First-principles data

We ran DFT-HSE06 on hexagonal SbCu (P6₃/mmc) and found that its average DOS within approximately ±0.2 eV of the Fermi level is 0.314 states/eV per atom and its Fermi velocity averaged over the Fermi surface is 8.875 10⁵ m/s. We ran DFT-r2SCAN on tetragonal KCsO (P4/nmm) (remark: doubtful: two programs disagree under PBEsol) and found that its directionally averaged hole effective mass (harmonic mean) is 4.021 m0. We ran DFT-r2SCAN on trigonal TiCrSe₂ (P3̄1m) (remark: doubtful: it relaxed to a cell whose proportions differ from the given one's by over 8%) and found that its average DOS within approximately ±0.4 eV of the Fermi level is 0.628 states/eV per atom, its spin polarisation in the vicinity of the Fermi level is 52.26 % and its highest spin magnetic moment among all atomic sites is 3.914 μ_B. We ran DFT-r2SCAN on cubic NbCoCu₄ (F4̄3m) and found that its mass per unit volume is 9.162 g cm⁻³, its mean NN distance is 2.479 Å, its a-axis lattice constant is 6.652 Å and its average distance from the Co site to its 16 nearest neighbors is 2.787 Å. When hexagonal TiAg₂ (P6/mmm) is calculated with DFT (LDA), the K0 is 147 GPa. When trigonal CoCu₂In₂ (P3m1) (under 16 GPa pressure) is calculated with DFT-HSE06, the average DOS within approximately ±0.2 eV of the Fermi level is 0.221 states/eV per atom, the spin polarisation in the vicinity of the Fermi level is -5.92 % and the highest spin magnetic moment among all atomic sites is 1.792 μ_B. We ran HISS+SOC on trigonal ZrGe₂O₆ (P3̄1m) (shear strain of +4.5% between the [112̄0] and [0001] directions) and found that its calculated E_gap is 6.12 eV. When tetragonal PtCuGa₂ (I4̄m2) is calculated with DFT-HSE06, the wavenumber of the lowest-lying optical phonon at the Brillouin zone centre (negative if imaginary) is 98.78 cm-1. When 2H-TaSe₂ (+1.6% axial strain along [11̄00] at fixed cross-section) is calculated with DFT (LDA), the average DOS within approximately ±0.2 eV of the Fermi level is 0.849 states/eV per atom. We ran MACE-MPA-0 (machine-learned potential) on orthorhombic MoZr₂TiN₄ (Cmmm) and found that its E_form is -1.34 eV/atom. We ran DFT-PBEsol on orthorhombic CsRb₃Sr₂Ca₂As₄ (Fmm2) and found that its E_form is -0.81 eV/atom. When orthorhombic LaMn₂Ge₂ (Fmmm) is calculated with HSEsol, the average DOS within approximately ±0.4 eV of the Fermi level is 0.277 states/eV per atom, the spin polarisation in the vicinity of the Fermi level is -32.42 % and the highest spin magnetic moment among all atomic sites is 4.223 μ_B. Measurements on LaMn2Ge2 (I4/mmm) find an ordered moment of 3 μB (for Mn, 2 K, neutron diffraction). When monoclinic La₃YSe₈ (Cm) is calculated with DFT-PBEsol, the mass per unit volume is 5.678 g cm⁻³, the mean NN distance is 2.758 Å, the a-axis lattice constant is 16.28 Å, the unit cell dimension b is 5.285 Å, the lattice constant c is 8.239 Å and the β angle of the conventional unit cell is 110.2 deg. When cubic Laves phase LaNi₂ is calculated with DFT-PBEsol, the wavenumber of the lowest-lying optical phonon at the Brillouin zone centre (negative if imaginary) is 104.9 cm-1. We ran PET-OMat-S (machine-learned potential) on tetragonal BaMg₂Au₂ (I4/mmm) and found that its K0 is 43 GPa. We ran PET-OMat-S (machine-learned potential) on tetragonal V₇Cr (I4/mmm) and found that its E_form is -0.01 eV/atom. We ran PET-OMat-S (machine-learned potential) on monoclinic Gd₂Si₂O₇ (C2/m) (under 10 GPa pressure) and found that its wavenumber of the lowest-lying optical phonon at the Brillouin zone centre (negative if imaginary) is 69.36 cm-1. When hexagonal Ca₂Cu₂PAs (P6̄m2) is calculated with BEEF-vdW, the E_form is -0.83 eV/atom. When monoclinic Ga₂PSb (C2/m) is calculated with PET-OMat-S (machine-learned potential) (remark: without LO-TO splitting), the highest optical phonon frequency at Γ is 174 cm-1. When monoclinic AgBiO₂ (C2/m) is calculated with DFT-HSE06, the calculated E_gap is 2.69 eV. When rhombohedral GaSc₃N₄ (R3̄m) is calculated with WC, the calculated E_gap is 0.46 eV. When monoclinic Ge₂STe₃ (Cm) ((001) in-plane biaxial strain of -0.8%) is calculated with r²SCAN+D3(BJ), the distance from germanium to the furthest atom in its first coordination sphere is 2.254 Å and the perpendicular strain ε⊥ along the (001) normal is 0.013 %. When tetragonal Ta₂MoZn (P4/mmm) is calculated with DFT (LDA), the V/N is 15.7 Å³ per atom. We ran BEEF-vdW on BiAlO2S (P4mm) and found that its V/N is 15.8 Å³ per atom. We ran DFT-HSE06 on tetragonal Ti₂InZn (P4/mmm) (remark: doubtful: it includes the strain energy of another functional's geometry) and found that its E_form is -0.16 eV/atom. When Mg3HgTe4 (Cmmm) is calculated with DFT-r2SCAN, the E_form is -0.70 eV/atom. We ran DFT-HSE06 on orthorhombic Ca₂Rh₃Pt₂B₄ (Fmmm) and found that its calculated E_gap is 0.00 eV. We ran TM on tetragonal MgScAuPt (P4mm) and found that its E_form is -0.79 eV/atom. We ran PBEsol+SOC on FeCo4Ga3 (P4/mmm) and found that its average DOS within approximately ±0.2 eV of the Fermi level is 0.529 states/eV per atom, its highest spin magnetic moment among all atomic sites is 2.762 μ_B and its magnitude of the largest atomic orbital magnetic moment is 0.051 μ_B. When Sn3NO4F3 (R3) (at 5 GPa) is calculated with DFT (LDA), the V/N is 13.5 Å³ per atom. When tetragonal Nb₈Cr (I4/mmm) is calculated with SevenNet-0 (machine-learned potential), the E_form is 0.06 eV/atom. We ran DFT (LDA) on tetragonal Cu₄In₃AuSn₄ (I4̄2m) and found that its calculated E_gap is 0.00 eV.